Computed values

When Cu$_2$P$_2$Se$_7$ [C2/m] is calculated with DFT-PBEsol, the density of states within about 0.4 eV of the Fermi energy is 0.657 states/eV per atom.
When VNaO$_2$ [C2/m] (under biaxial strain of +1.6% in the (100) plane) is calculated with r2SCAN+rVV10, the density of states within about 0.4 eV of the Fermi energy is 0.433 states/eV per atom, the maximum local spin moment is 1.747 μB, the strain-induced change in total energy is 4.678 meV per atom and the ⟨σ$_∥$⟩ (tension positive) is 4.265 GPa. When unstrained VNaO2 (C2/m) is measured, the ordered moment is 0.98 μB (powder, for V).
We ran revTPSS on Ta5NbN6 [Cm] (-0.5% biaxial strain in the (010) plane) and found that its density of states within about 0.4 eV of the Fermi energy is 0.112 states/eV per atom.
We ran DFT (r2SCAN) on Al$_2$TaTi [C2/m] (-0.75% [010] uniaxial strain) and found that its density of states within about 0.4 eV of the Fermi energy is 0.568 states/eV per atom.
We ran DFT-PBEsol on IrCS$_4$ [P2$_1$/c] (-0.75% [100] uniaxial strain) and found that its density of states within about 0.4 eV of the Fermi energy is 0.135 states/eV per atom, its strain-induced change in total energy is 0.466 meV per atom and its uniaxial stress (+ tensile, − compressive) is -0.996 GPa.
When Ta3CN2 [C2/m] is calculated with DFT-PBEsol, the density of states within about 0.4 eV of the Fermi energy is 0.370 states/eV per atom.
When NiPt [P3m1] (spins ferromagnetic) is calculated with DFT-PBE, the density of states within about 0.4 eV of the Fermi energy is 1.436 states/eV per atom, the electron spin polarization in an energy window around E$_F$ is -52.21 % and the maximum local spin moment is 0.821 μB. In the lab, Ni0.5Pt0.5 (alloy, Fm-3m) shows an ordered moment of 0.28 μB (for Ni, magnetic diffuse neutron scattering).
When NiCoSi$_4$ [R$\bar{3}$m] (uniaxial ε_[0001] = -2.4%, ε$_⊥$ = 0) is calculated with DFT-PBE, the density of states within about 0.4 eV of the Fermi energy is 0.208 states/eV per atom, the strain-induced change in total energy is 7.721 meV per atom and the uniaxial stress (+ tensile, − compressive) is -8.073 GPa.
When Mo$_2$W$_3$TaN$_6$ [P3m1] (under biaxial strain of +1.6% in the (0001) plane) is calculated with DFT-PBEsol, the density of states within about 0.4 eV of the Fermi energy is 0.503 states/eV per atom, the strain-induced change in total energy is 10.69 meV per atom and the ⟨σ$_∥$⟩ (tension positive) is 10.44 GPa.
When MoGe$_2$C$_3$ [P6$_3$mc] (fixed MoSi$_2$C$_3$ cell) is calculated with DFT-PBEsol, the density of states within about 0.4 eV of the Fermi energy is 0.235 states/eV per atom.
When TaZr$_3$S$_8$ [P2/m] is calculated with GFN1-xTB (tight binding) (remark: doubtful: it relaxed to a cell whose proportions differ from the given one's by over 8%), the density of states within about 0.4 eV of the Fermi energy is 0.422 states/eV per atom, the G$_H$ is 19.21 GPa, the polycrystalline Young's modulus (Hill) is 50.51 GPa and the isotropic Poisson ratio (VRH) is 0.315.
We ran MS2 on W3MoTe8 [Pm] and found that its density of states within about 0.4 eV of the Fermi energy is 0.297 states/eV per atom.
When TiNbHf$_2$O$_8$ [P$\bar{4}$2m] (-1.6% [001] uniaxial strain) is calculated with DFT-PBE (remark: doubtful), the density of states within about 0.4 eV of the Fermi energy is 0.234 states/eV per atom and the electron spin polarization in an energy window around E$_F$ is 54.98 %.
When spinel Ti$_2$LiO$_4$ [Fd$\bar{3}$m] (under biaxial strain of +3% in the (001) plane) is calculated with PBEsol+U, the density of states within about 0.4 eV of the Fermi energy is 0.318 states/eV per atom.
We ran DFT-PBEsol on V$_4$Sn$_2$C$_3$Ge$_3$ [P3m1] and found that its density of states within about 0.4 eV of the Fermi energy is 0.827 states/eV per atom, its electron spin polarization in an energy window around E$_F$ is 6.94 % and its maximum local spin moment is 1.479 μB.
When Co$_3$RuSi$_8$ [R$\bar{3}$m] is calculated with DFT (r2SCAN), the density of states within about 0.4 eV of the Fermi energy is 0.321 states/eV per atom.
We ran DFT (r2SCAN) on Pt$_6$PbCaO$_8$ [Pm$\bar{3}$] and found that its density of states within about 0.4 eV of the Fermi energy is 0.208 states/eV per atom.
When Al$_7$Cu$_4$CoIr$_4$ [Cmm2] (under biaxial strain of -2.25% in the (100) plane) is calculated with DFT (LDA), the density of states within about 0.4 eV of the Fermi energy is 0.443 states/eV per atom, the electron spin polarization in an energy window around E$_F$ is -34.80 %, the maximum local spin moment is 1.301 μB, the strain-induced change in total energy is 15.47 meV per atom and the ⟨σ$_∥$⟩ (tension positive) is -8.661 GPa.
When AlBAs2 [Amm2] is calculated with r2SCAN+rVV10, the density of states within about 0.4 eV of the Fermi energy is 0.081 states/eV per atom.
When RePt3S6Se2 [P2/m, No. 10] is calculated with LDA (VWN), the density of states within about 0.4 eV of the Fermi energy is 0.480 states/eV per atom, the electron spin polarization in an energy window around E$_F$ is 0.70 % and the maximum local spin moment is 0.449 μB.
We ran DFT-PBE on PbMo5Ge6 [P3m1] and found that its density of states within about 0.4 eV of the Fermi energy is 0.605 states/eV per atom.
We ran DFT-PBEsol on MoW$_2$S$_6$O$_3$ [Cmmm] (at 2 GPa) and found that its density of states within about 0.4 eV of the Fermi energy is 0.302 states/eV per atom.
When Al$_8$Mn$_4$Zr [I4/mmm] is calculated with DFT-PBE, the density of states within about 0.4 eV of the Fermi energy is 0.680 states/eV per atom.
When SnFe$_2$Si [P$\bar{6}$m2] (fixed Fe$_2$SnGe cell) is calculated with DFT-PBE, the density of states within about 0.4 eV of the Fermi energy is 0.785 states/eV per atom, the electron spin polarization in an energy window around E$_F$ is -45.30 % and the maximum local spin moment is 1.544 μB.